[r²SCAN, of the electrons alone, at long wavelengths] two-layer pseudowollastonite (CaSiO3) (C2/c): birefringence = 0.040, refractive index = 1.648 [measured: refractive index = 1.611 (pseudowollastonite, at 589 nm); CaSiO3 (wollastonite, P-1): size of the birefringence = 0.014 (single crystal, at 589 nm)]
[DFT (r2SCAN)] monoclinic Y2Hf3N6 (C2/m, no. 12): volume = 13.6 Å³ per atom
[G0W0@r²SCAN (with r²SCAN's spin-orbit coupling added)] monoclinic Cs2Na2SnSi11As10P2 (Pm, no. 6): calculated least direct gap by G0W0 with spin-orbit coupling = 2.33 eV, calculated excess of the least direct gap over the band gap by G0W0 with spin-orbit coupling = 0.03 eV
[DFT (r2SCAN)] orthorhombic ordered W0.75Mo0.25C (Imm2, no. 44): net magnetic moment = 0.00 μB per atom
[hybrid DFT (HSE06)] orthorhombic K2Li3GaSe4 (Ibam, no. 72): calculated least direct gap = 3.39 eV, calculated band gap with spin-orbit coupling = 3.20 eV, density = 3.32 g/cm³, energy above competing phases = -27 meV/atom
[r²SCAN+rVV10] cubic lead fluoride (Fm-3m, no. 225): net magnetic moment = 0.00 μB per atom
[HSE06+D3] rhombohedral C60 polymer (carbon): net magnetic moment = 0.00 μB per atom
[DFT (r2SCAN)] monoclinic Sc2Co3Al9 (C2/c, no. 15): formation energy = -0.54 eV per atom
[hybrid DFT (HSE06)] orthorhombic Ba2ZrSe2S2 (Pnma, no. 62): calculated band gap = 2.97 eV
[DFT (r2SCAN)] ThNi (Cmcm), elements: metals (remark: another defect is cheaper): energy of the cheapest swap of two unlike atoms = 4.55 eV
[r²SCAN+rVV10] indium nitride(10-10) surface: surface energy = 1.64 J/m²
[DFT (r2SCAN)] tetragonal Li2BeO2 (I-42d, no. 122): calculated band gap = 6.48 eV
[DFT (r2SCAN)] orthorhombic calcium orthostannate (Pnma, no. 62): formation energy = -2.61 eV per atom
[hybrid DFT (HSE06)] monoclinic LaMo2SbO9 (C2/c, no. 15): calculated least direct gap = 4.37 eV, calculated band gap with spin-orbit coupling = 4.32 eV
[DFT (r2SCAN)] orthorhombic PrNi4Ru(2 2 1) surface (Cmmm, no. 65): surface energy = 1.94 J/m²
[DFT (r2SCAN)] kotoite-type cadmium orthoborate: volume = 11.8 Å³ per atom [measured: volume = 11.70 Å³/atom (290 K, diffraction)]
[DFT (r2SCAN)] tetragonal MnFeNi4Rh2 (P4/mmm, no. 123): density = 9.54 g/cm³, energy above competing phases = 29 meV/atom, cohesive energy = 4.83 eV/atom, states at Fermi level = 0.70 per eV per atom
[r²SCAN-L] ZnZr4N5 (P2/m): volume = 14.0 Å³ per atom
[DFT (r2SCAN)] ScTi3Ni3Pt9 (C2/m), neutral Ni vacancy, Ni-rich: formation energy = 1.34 eV
[DFT (r2SCAN)] ZrO2 (C2/m), interstitial He: binding energy of one added He atom = -0.13 eV, volume that one added He atom takes up = 0.8 Å³, change of the cell's net moment with one He atom added = 0.00 μB
[DFT (r2SCAN)] Eu4WO7 (P21), (010) surface: surface energy = 0.94 J/m²
[hybrid DFT (HSE06)] orthorhombic LiCu2MgAlTe4 (Pnma, no. 62): calculated least direct gap = 2.03 eV
[DFT (r2SCAN)] tetragonal Sc4GeP2Se (P4/mmm, no. 123): formation energy = -1.54 eV per atom
[DFT (r2SCAN)] hexagonal BaCuGa(20-23) surface (P63/mmc, no. 194): surface energy = 0.66 J/m²
[DFT (r2SCAN)] trigonal Ca6Y2O9 (P-3m1, no. 164): bulk modulus = 122 GPa
[DFT (r2SCAN)] rhombohedral NiPt2 (R-3m, no. 166): density = 17.55 g/cm³, energy above competing phases = 40 meV/atom, cohesive energy = 5.43 eV/atom, states at Fermi level = 0.64 per eV per atom
[DFT (r2SCAN)] trigonal Mg3Be12Al2N12 (P-31m, no. 162), neutral nitrogen monovacancy (VN), N-rich: formation energy = 6.08 eV
[DFT (LDA)] monoclinic CsHf2Te3Se (P21/m, no. 11): bulk modulus = 30 GPa
[DFT (r2SCAN)] IrSiTe (Pbca): volume = 19.2 Å³ per atom
[r²SCAN+rVV10] orthorhombic ZnGaSnSb3 (Imm2, no. 44): bulk modulus = 51 GPa
[r²SCAN+rVV10] rhombohedral ZrAl8C7 (R-3m, no. 166): volume = 11.6 Å³ per atom
[DFT (r2SCAN)] orthorhombic LaTi3NbN5(1 0 3) surface (Pmmn, no. 59): work function = 2.78 eV